TiOS (P213) (on the lattice of ZrOS) was studied in LDA, where its electron band mass equals 1.48 m_0.
trigonal TaNbCN (#156) was studied in r²SCAN+D3(BJ), where its resistivity–mean free path product in the basal plane equals 13.09 10⁻¹⁶ Ω m² and its product of resistivity and electron mean free path along the c direction equals 9.014 10⁻¹⁶ Ω m².
In experiments on unstrained InP (F-43m), the volume is 25.03 Å³/atom (diffraction). Within PET-OMAD-S (machine-learned potential), zinc-blende InP (F-43m) (+1.5% biaxial strain in the (111) plane) is found to have a volume of 26.0 A^3/atom.
Within GGA-PBEsol, trigonal TiRu<sub>3</sub>Al<sub>2</sub> (#164) is found to have a resistivity–mean free path product in the basal plane of 10.22 10⁻¹⁶ Ω m², a product of resistivity and electron mean free path along the c direction of 11.20 10⁻¹⁶ Ω m², a polycrystalline Poisson's ratio ν (Hill average) of 0.286, a polycrystalline longitudinal elastic wave velocity v<sub>l</sub> of 6.725 km/s, a transverse sound velocity v<sub>t</sub> of the polycrystalline aggregate of 3.679 km/s and an elastic-constant Debye temperature T<sub>D</sub> of 512.9 K.
Within GGA-PBEsol, rhombohedral AlBNAs (#160) is found to have a C33 of 349.1 GPa, a C44 of 70.77 GPa, a polycrystalline Poisson's ratio ν (Hill average) of 0.224, a polycrystalline longitudinal elastic wave velocity v<sub>l</sub> of 8.273 km/s, a transverse sound velocity v<sub>t</sub> of the polycrystalline aggregate of 4.931 km/s and an elastic-constant Debye temperature T<sub>D</sub> of 702.2 K.
trigonal AlBPSb (#156) was studied in r²SCAN, where its electron band mass equals 0.26 m_0.
Within GGA-PBEsol, tetragonal TaRhAl<sub>2</sub> (#123) is found to have a C13 of 140.8 GPa, a C33 of 237.6 GPa, a C44 of 115.6 GPa, a Drude plasma energy ħω_p averaged over directions of 5.259 eV, a ħω_p,ab of 5.747 eV and a bare c-axis plasma frequency ω<sub>p</sub>,c of 4.115 eV.
B2 ScAg (Pm-3m) (+3% uniaxial strain along [001], other dimensions held) was studied in GGA-PBE, where its resistivity–mean free path product in the basal plane equals 11.17 10⁻¹⁶ Ω m², its product of resistivity and electron mean free path along the c direction equals 10.36 10⁻¹⁶ Ω m², its E<sub>strain</sub> equals 4.540 meV per atom and its uniaxial stress (tension positive) equals 2.601 GPa.